DFT results

At the DFT (r2SCAN) level, Ca₃Ag₂AuPSb₂ (Pm) shows an average volume per atom of 22.9 Å³ per atom.
Measurements on NiSi (Pnma) find a volume of 12.10 Å³/atom (diffraction). At the DFT (r2SCAN) level, B20 NiSi (P213) shows an average volume per atom of 11.1 Å³ per atom.